{"formula": "CaY6SbS7", "sg": "F-43m, No. 216", "xc": "r²SCAN", "total magnetic moment per atom [μB/atom]": 0.00}
{"formula": "Be3P2", "sg": "I-42d, No. 122", "xc": "HSE06 with spin-orbit coupling where it matters, at 300 K", "valence-band DOS effective mass m_d* from HSE06 [mₑ]": 0.46}
{"formula": "CrB2", "sg": "R-3m", "xc": "PBEsol", "room-temperature resistivity [micro-ohm cm]": 11.1, "lab value": "CrB2 (P6/mmm): resistivity 85.616 μΩ cm (298 K)"}
{"formula": "GaCr(BO3)2", "sg": "R-3, No. 148", "case": "temperature: 300, grain: 20", "xc": "r²SCAN", "relative weight of four-phonon processes in the scattering of heat-conducting phonons at 300 K (r2SCAN Boltzmann transport) [%]": 2.6, "κ-weighted median phonon MFP (r2SCAN, BTE, 300 K) [nm]": 67.9}
{"formula": "HfZrRuPtSb2", "sg": "Pmm2", "xc": "r²SCAN", "bulk modulus B [GPa]": 152}
{"formula": "TiNbVO6", "sg": "Pc, No. 7", "xc": "r²SCAN", "remark": "without LO-TO splitting", "maximum zone-center phonon frequency (no LO-TO splitting) [1/cm]": 811}
{"formula": "LiCu2Zn2Al7(103) surface", "sg": "P4/mmm, No. 123", "xc": "r²SCAN", "surface energy [J m-2]": 0.93}
{"formula": "IrP2", "sg": "P21/c", "xc": "evGW0 from r2SCAN", "minimum vertical QP gap in eigenvalue-only self-consistent GW with fixed W (evGW0) [eV]": 2.06}
{"formula": "WZ AlAs", "xc": "r2SCANh", "volume [A^3/atom]": 22.8, "lab value": "AlAs (F-43m): volume 22.67 Å³/atom (diffraction)"}
{"formula": "V2Mo2O11", "sg": "R-3m, No. 166", "xc": "DD-r2SCANH with spin-orbit coupling", "difference between the lowest direct and fundamental band gaps (E_dir − E_g) in DD-r2SCANH [eV]": 0.00}
{"formula": "Ba8Rh2Pt", "sg": "C2/m", "xc": "r2SCAN+rVV10", "heat of formation [eV per atom]": -0.28}
{"formula": "In18O19(310) surface", "sg": "Imm2, No. 44", "xc": "r²SCAN", "valence band maximum below the vacuum level [eV]": 5.54}
{"formula": "wurtzite ZnS", "sg": "P63mc", "case": "(11-20) surface", "xc": "r2SCAN+rVV10", "surface energy [J m-2]": 0.64}
{"formula": "scheelite ZrGeO4", "xc": "r²SCAN", "shear modulus G [GPa]": 98, "Young modulus [GPa]": 256}
{"formula": "Co3SnGe2", "sg": "P6/mmm", "xc": "r²SCAN", "total magnetic moment per atom [μB/atom]": 0.00}
{"formula": "YTa2O5N", "sg": "Pc", "case": "gap: HSE06, wavelength: 589, thickness: 500", "xc": "r2SCAN with independent particles and HSE06's gap", "spread in the absorption edge across light polarizations [eV]": 0.11, "absorption coefficient at 589 nm [per μm]": 0.00, "theoretical maximum solar cell efficiency for a film 500 nm thick [%]": 0.0, "high-frequency dielectric constant ε_∞ in the independent-particle approximation": 5.06, "constringence": 25.3}
{"formula": "HoB12", "sg": "Fm-3m, No. 225", "xc": "linear response in r2SCAN", "λ": 0.29}
{"formula": "Na3Be3GeAs2", "sg": "P-62m", "xc": "r²SCAN", "total magnetic moment per atom [μB/atom]": 0.00}
{"formula": "Ta2NbRh", "sg": "Fm-3m, No. 225", "xc": "r²SCAN", "hyperbolic window width ΔE [eV]": 0.00, "chroma C*": 3, "L*": 87, "a* (CIE 1976 L*a*b*)": -3, "CIELAB yellow-blue coordinate b*": 2, "minimum plasma frequency over polarization directions [eV]": 3.92}
{"formula": "SmInS3", "sg": "Pnma, No. 62", "xc": "HSE06+D3", "remark": "4f levels left out", "calculated lowest direct bandgap [eV]": 1.85}
{"formula": "Li2HfTiRhIrGeSi", "sg": "R3m, No. 160", "case": "temperature: 900, bands: hse06, carriers: holes, doping: 19", "xc": "perturbation theory (r2SCAN)", "electronic relative permittivity ε_el provided to AMSET": 16.5}
{"formula": "Sr3MoO6", "sg": "P1, No. 1", "xc": "HSE06", "calculated band-gap energy [eV]": 3.66}
{"formula": "TiWRe2(01-12) surface", "sg": "R-3m, No. 166", "xc": "PBEsol", "E_vac − E_F [eV]": 4.14}
{"formula": "CuPdPt2O7", "sg": "P-1, No. 2", "xc": "r2SCAN+U", "calculated lowest direct bandgap [eV]": 0.33}